Computed values

Ca₃Hf₂ZrO₉ (No. 65) by AK13 (remark: doubtful) => reciprocal of the direction-averaged inverse hole effective mass 1.611 m₀
Ge₄S₂SeTe (No. 8) by r2SCAN (remark: doubtful: it relaxed to a cell whose proportions differ from the given one's by over 8%) => CBM effective mass 0.23 m₀
Fe₇Co (No. 229) by LDA => density of states N(E) averaged over approximately EF ± 0.2 eV 1.037 states/eV per atom, spin polarisation of the electronic states near the Fermi level 19.50 %, largest on-site spin moment 2.153 μB
Ga₅N₂AsSb₂ (No. 160) by PET-OMat-S (machine-learned potential) => heat of formation 0.09 eV atom⁻¹
Cd₂Zn₂SSe₃ (No. 38) by HSE06 => computed minimum vertical band gap 1.835 eV
MgCN₂ (No. 166) by PBEsol => lattice thermal conductivity (κxx + κyy + κzz)/3 at 300 K 23.99 W m⁻¹ K⁻¹, in-plane (⊥ c) lattice thermal conductivity at 300 K 22.65 W m⁻¹ K⁻¹, κph ∥ c at 300 K 26.66 W m⁻¹ K⁻¹, lattice thermal conductivity (κxx + κyy + κzz)/3 at 300 K with one isotope per element 24.73 W m⁻¹ K⁻¹
SrTiO₃ (No. 167) by PBEsol (remark: without LO-TO splitting) => highest Γ-point phonon frequency 820 cm⁻¹; vs measured: SrTiO3 (cubic perovskite, Pm-3m): highest zone-centre phonon = 546 cm⁻¹ (earlier experimental reports)
Hf₂ZrTiO₈ (No. 35), under biaxial strain of +1.2% in the (001) plane by PBEsol => lowest zone-center optical phonon frequency (negative if imaginary) 66.80 cm⁻¹, direction-averaged optical dielectric constant 5.540, directionally averaged long-wavelength refractive index 2.354
Al₄Sb₃As (No. 166) by LDA => lowest zone-center optical phonon frequency (negative if imaginary) 59.84 cm⁻¹
YCu₂Ga₂ (No. 139) by MACE-MPA-0 (machine-learned potential) (remark: without LO-TO splitting) => highest Γ-point phonon frequency 223 cm⁻¹
MgZn₄Se₄Te (No. 44), fixed CdZn₄Se₄Te cell by HSE06 => computed minimum vertical band gap 2.093 eV
Al₂ZrO₅ (No. 63) by r2SCAN => Γ-point frequency of the computational cell's topmost phonon branch 857.0 cm⁻¹
NaO2Cl (C2/c), +1% uniaxial strain along [001], other dimensions held by r²SCAN+D3(BJ) => static k value 4.5
FrPdH (No. 63) by BEEF-vdW => volume per atom 30.0 Å3/atom
InTiPt6 (P4/mmm) by PBEsol => computed band gap 0.00 eV
Lu₂Si₂O₇ (No. 227) by r²SCAN+rVV10 => volume per atom 9.7 Å3/atom; vs measured: Lu2Si2O7 (C2/m): volume = 12.51 Å³/atom (293 K, diffraction)
WB₂ (No. 166) by PET-OMAD-S (machine-learned potential) => heat of formation -0.38 eV atom⁻¹
LaRu₃B₂ (No. 191) by r2SCAN => out-of-plane (c-axis) ρλ product 8.863 10⁻¹⁶ Ω m²
Nb₄Co (No. 87) by HSE06 => elastic constant C33 310.9 GPa, elastic constant C44 30.08 GPa, VRH Poisson's ratio 0.379, longitudinal sound velocity vl (polycrystalline) 5.470 km s⁻¹, transverse sound velocity vt of the polycrystalline aggregate 2.412 km s⁻¹, elastic Debye temperature θD 319.5 K
NbVN₂ (No. 44), uniaxial strain ∥ [001]: -1.2% by HSE12s => computed band gap 0.00 eV
L21 MnRh₂Al by r²SCAN+SOC => magnetization M 1.09 μB/atom
Ca₂Cu₂AsSb (No. 187), under biaxial strain of -1.2% in the (101̄0) plane by MACE-MPA-0 (machine-learned potential) => strain-induced change in total energy 2.120 meV per atom, average in-plane stress (tensile positive) -1.308 GPa
RuTe2 (Pa-3), at 3 GPa by PET-OMAD-S (machine-learned potential) => G_VRH 76.19 GPa, Hill-averaged Young's modulus 191.5 GPa, elastic constant C11 254.3 GPa, elastic constant C12 69.35 GPa, elastic constant C44 66.93 GPa, VRH Poisson's ratio 0.256
Rh₂Cu₃ (No. 166) by HSE06 => B0 179 GPa